Calculated properties

compound; symmetry; case; method; remark; result; measured
LaPO4; P21/c; on the r2SCAN structure; r2SCAN with independent particles and HSE06's gap, where absorption reaches 1 per μm; by direct transitions alone, 0.20 eV above the indirect gap; calculated Eg^opt 7.69 eV; band gap = 8.7 eV
Ta4AlC3; P63/mmc; -; r2SCAN+rVV10; -; "lattice constant a 3.082 Å; lattice parameter c 24.574 Å"; a = 3.08, c = 23.7 Å (MAX phase)
B2 RhGa; Pm-3m; -; r2SCANh; -; E_f -0.85 eV/atom; formation enthalpy = -146 kJ/mol (give or take 0.024, by direct synthesis calorimetry)
thiospinel CuRh2S4; -; -; vdW-DF-cx; -; lattice constant a 9.759 Å; a = 9.72 Å (spinel)